DFT results

| formula | space group | case | experiment | theory | theoretical smallest direct gap [eV] |
|---|---|---|---|---|---|
| tetradymite Bi2Te2S | - | -3% uniaxial deformation along [11-20] | unstrained Bi2Te2S (R-3m): band gap = 0.22 eV (polycrystal, from the Seebeck coefficient against temperature) | HSE06 | 0.820 |
| BaMg2As2O8 | R-3 | - | - | r2SCAN+D3(BJ)-ATM | 4.582 |
| Ca2MgS3 | Immm | - | - | r2SCANh | 4.303 |
| RuPSe | P21/c | - | - | HSE06 | 1.501 |
| KLi4CuO2Se | P4/mmm | - | - | HSE06 | 2.808 |
| Li5BiF8 | C2/m | - | - | SOGGA11 | 5.680 |
| AlN | - | - | band gap = 6.2 eV (2H, 300 K) | TPSSh | 5.070 |
| CaIn2O4 | Fd-3m | -3.6% biaxial strain in the (001) plane, other dimensions held | unstrained CaIn2O4 (Pnma): band gap = 3.2 eV (powder, approximate, RuO2-loaded photocatalyst) | PBEsol | 2.385 |